crystal & symmetry & method & remark & mean atomic volume [Å³/atom] & observed \\
\hline
TiNi3Zn2 & P4/mmm & r²SCAN & - & 12 & - \\
cubic LiSr4Ta3O12 & Im-3m, No. 229 & mBEEF & - & 13 & - \\
orthorhombic Ni2CuAgInSn & Amm2, No. 38 & MACE-MPA-0 (machine-learned potential) & - & 18 & - \\
rhombohedral Sc2Te3 & R-3c, No. 167 & HSE06 & - & 30 & Sc2Te3 (Fddd): volume 29.41 Å³/atom (298 K, diffraction) \\
orthorhombic LaYAu2Ge2 & Imm2, No. 44 & r²SCAN & - & 23 & - \\
monoclinic ZrNb2Te6 & C2/m, No. 12 & rVV10 & - & 29 & - \\
Pb2FeNbO6 & Fm-3m & r²SCAN & - & 13 & - \\
orthorhombic Ti2V2Cu & Fmmm, No. 69 & r²SCAN & - & 14 & - \\
monoclinic SrZrSbAsO8 & Cm, No. 8 & LDA & - & 15 & - \\
rhombohedral CrWN2 & R3m, No. 160 & MACE-MPA-0 (machine-learned potential) & not the ground state & 9 & - \\
IrNi2Sb6 & P-31m & PBEsol & - & 21 & - \\
tetragonal Au2Zn2In & P4/mbm, No. 127 & PBEsol+SOC & - & 17 & - \\